## FeNi2 (space group I4/mmm)
DFT-PBEsol results
net spin moment: 1.25 μB per atom
measured: FeNi2 (alloy, Fm-3m): saturation moment per atom 1.444 μB (2 K, SQUID)

## GeO6SiSn (space group P2, #3)
MACE-MPA-0 (machine-learned potential) results
formation enthalpy: -2.04 eV/atom

## β-trisilicon tetranitride, initial space group P63/m
PBE+D3(BJ) results
calculated energy band gap: 4.32 eV
measured: Si3N4 (amorphous): band gap 5.0 eV (298 K)

## ZrTiGe2 (space group R-3m), -0.8% uniaxial strain along [0001]
DFT-PBE results
remark: doubtful
mean carrier speed at the Fermi energy: 3.804 10⁵ m/s

## rock-salt zinc monosulfide
DFT (LDA) results
electronic density of states near the Fermi level (within about 0.2 eV): 0.280 states/eV per atom
mean carrier speed at the Fermi energy: 3.688 10⁵ m/s

## SnSb2O6 (space group R3), +1.5% uniaxial strain along [11-20]
PBE+D3(BJ) results
mean atomic volume: 15.0 A^3/atom

## Ni4InGe (space group P-6m2)
DFT-PBE results
electronic density of states near the Fermi level (within about 0.2 eV): 0.624 states/eV per atom

## W2MoO9 (space group P-3m1), +1.5% biaxial strain in the (0001) plane, other dimensions held
DFT-PBEsol results
calculated direct band gap: 0.442 eV

## diaboleite (Cl2CuH4O4Pb2), (001) plane strained biaxially by -2%
DFT-PBEsol results
mean atomic volume: 13.9 A^3/atom
measured: unstrained Cl2CuH4O4Pb2 (P4mm): volume 14.63 Å³/atom (diffraction)

## RbF (space group Pm-3m)
B3LYP results
calculated energy band gap: 8.22 eV
measured: RbF (Fm-3m): band gap 10.3 eV

## Ru2GeSi (space group P21), +0.75% uniaxial strain along [010]
DFT-r2SCAN results
mean atomic volume: 13.7 A^3/atom

## Al4NbNi2Ta (space group Cm, #8), at a pressure of 10 GPa
WC results
electronic density of states near the Fermi level (within about 0.2 eV): 0.745 states/eV per atom

## AuCuIn4Sn4 (space group C2, #5), (001) plane strained biaxially by +1.5%
SCAN results
remark: doubtful: the k-mesh, or the interpolation on it, may be too coarse
electronic density of states near the Fermi level (within about 0.2 eV): 0.365 states/eV per atom

## RuCoAl2 (space group I4/mmm), +2% uniaxial strain along [100], other dimensions held
DFT-PBEsol results
mean distance to the closest neighbouring atom: 2.516 Å
shortest Co–neighbor distance in the first coordination shell: 2.514 Å
longest Co–X distance (X = first-shell neighbor): 2.560 Å

## MnO12Rb2W3 (space group R-3m, #166)
PBE+U results
mean atomic volume: 15.2 A^3/atom

## silicon(IV) oxide (space group P6_322, #182)
DFT (LDA) results
calculated direct band gap: 6.477 eV
measured: SiO2 (P42/mnm): optical gap 8.75 eV (single crystal, 290 K, optical absorption threshold)

## Cl4F2K3Sc (space group I4/mmm, #139)
PET-MAD-S 1.6 (machine-learned potential) results
remark: without LO-TO splitting
highest Γ-point phonon frequency: 487 cm-1

## ScZnAlO4 (space group R3m), -2% biaxial strain in the (0001) plane
DFT-PBEsol results
calculated energy band gap: 3.18 eV

## ordered Sn0.5Si0.5O2 (space group Cmmm, #65), (010) plane strained biaxially by +1.2%
DFT-PBEsol results
longest O–X distance (X = first-shell neighbor): 2.278 Å
lattice strain perpendicular to the (010) planes: -0.266 %

## C3Ta2V (space group P-3m1, #164)
MACE-MPA-0 (machine-learned potential) results
mean atomic volume: 10.5 A^3/atom

## Re3S4Se4W, nanosheet
DFT (LDA) results
formation enthalpy: -0.41 eV/atom

## NbO8TaV2 (space group P-1, #2), in the ferromagnetic phase
DFT-r2SCAN results
net spin moment: 0.33 μB per atom

## ordered Mo0.25W0.75 (space group Fm-3m, #225), (001) plane strained biaxially by -1%
DFT-PBE results
remark: doubtful: the k-mesh, or the interpolation on it, may be too coarse
electronic density of states near the Fermi level (within about 0.2 eV): 0.505 states/eV per atom
mean carrier speed at the Fermi energy: 5.397 10⁵ m/s

## MoSSe3W (space group P3m1, #156)
PBE+D3(BJ) results
calculated energy band gap: 0.47 eV